First-principles data

Compound & Symmetry & System & Functional & Remark & Result & measured \\
\hline
cubic Gd$_3$Ga$_5$O$_{12}$ & Ia$\bar{3}$d & - & optB88-vdW & - & average volume per atom 12 Å^3/atom & volume = 11.87 Å³/atom (diffraction) \\
Sr(N3)2 & Fddd & - & GGA-PBE & of the electrons alone, at long wavelengths & refraction index 1.70; refractive index anisotropy (Δn) 0.388 & - \\
orthorhombic CsCdAuS$_2$ & Cmme & geometry: r2SCAN-rVV10 & HSE & - & calculated direct gap E$_g$^dir 3.31 eV & - \\
Sr2InNbO6 & P21/c & - & GGA-PBE & - & ΔH$_f$ -2.6 eV/atom & - \\
inverse spinel MgFe$_2$O$_4$ & Imma & - & revPBE & - & bulk elastic modulus 149 GPa & MgFe2O4 (inverse spinel, Fd-3m): bulk modulus = 182 GPa (powder) \\
CdGeP$_2$ chalcopyrite & - & - & optB86b-vdW & - & calculated E$_g$ 0.7 eV & band gap = 1.8 eV \\
buetschliite (K$_2$Ca(CO$_3$)$_2$) & - & - & vdW-DF-cx & - & C$_{33}$ 49.4 GPa; C$_{44}$ 12.0 GPa; C$_{66}$ 41.8 GPa & - \\
orthorhombic CoP & Pnma & - & r²SCAN & - & ΔH$_f$ -0.5 eV/atom & formation enthalpy = -30 kcal/mol (orthorhombic, 298 K) \\